Simulation summary

Calculations on SrBe₂Si₂O₇ (#31) with r²SCAN yield a magnetic moment of 0.00 μB/atom. With r2SCAN+U, we obtain for CoAlO₃ (cobalt aluminum oxide) (#148) a magnetic moment of 0.00 μB/atom. Calculations on CaCr4Al8 (I4/mmm) with r²SCAN yield a magnetic moment of 0.00 μB/atom. With r²SCAN, we obtain for BaScF₅ (barium scandium fluoride) (#15) a magnetic moment of 0.00 μB/atom. Calculations on LiAgI₂ (lithium silver iodide) (#166) with r2SCAN+rVV10 yield a magnetic moment of 0.00 μB/atom. Calculations on CeRh₆Si₄ (cerium rhodium silicide) (#187) with r²SCAN (remark: the magnetic order is undecided) yield a magnetic moment of 0.00 μB/atom. With r²SCAN, we obtain for YZrPd₂ intermetallic (#59) a magnetic moment of 0.00 μB/atom. Calculations on ErCo₂Si₂ (erbium cobalt silicide) (#139) with r²SCAN (remark: 4f moments left out) yield a magnetic moment of 0.00 μB/atom. Calculations on 1T-Lu2CCl2 (P-3m1) with r2SCAN+rVV10 yield a magnetic moment of 0.00 μB/atom. Calculations on LiMgCl₃ (lithium magnesium chloride) (#11) with r2SCAN+rVV10 yield a magnetic moment of 0.00 μB/atom. With r²SCAN, we obtain for RaPtP (radium platinum phosphide) (#14) a magnetic moment of 0.00 μB/atom. With r²SCAN, we obtain for sulvanite-type Cu₃TaTe₄ a magnetic moment of 0.00 μB/atom. Calculations on HoRuSi (holmium ruthenium silicide) (#62) with r²SCAN (remark: 4f moments left out) yield a magnetic moment of 0.00 μB/atom. With r²SCAN, we obtain for LaIrSi (P4/nmm) a magnetic moment of 0.00 μB/atom. Calculations on D023-ZrGa₃ with r²SCAN yield a magnetic moment of 0.00 μB/atom. With r2SCAN+rVV10, we obtain for β-GaSe (P63/mmc) a magnetic moment of 0.00 μB/atom. Calculations on BaHF (#216) with vdW-DF-cx yield a magnetic moment of 0.00 μB/atom. With r2SCAN+rVV10, we obtain for BPS₄ (#23) a magnetic moment of 0.00 μB/atom. With r²SCAN, we obtain for La₃Lu₅Ni₈ intermetallic (#221) a magnetic moment of 0.00 μB/atom. With GGA-PBE, we obtain for B1 ScP a magnetic moment of 0.00 μB/atom. Calculations on Sr₃Zr₂O₇ (strontium zirconium oxide) (#139) with r²SCAN yield a magnetic moment of 0.00 μB/atom. When SmRh6Ge4 (P-6m2) is measured, the saturation moment per atom is 0.03091 μB (0.4 K, magnetisation). Calculations on SmRh₆Ge₄ (samarium rhodium germanide) (#187) with r²SCAN (remark: 4f moments left out) yield a magnetic moment of 0.00 μB/atom. With r²SCAN, we obtain for MgPtAl intermetallic (#62) a magnetic moment of 0.00 μB/atom. Calculations on MgPd2Tl (Fm-3m) with r2SCAN+rVV10 yield a magnetic moment of 0.00 μB/atom.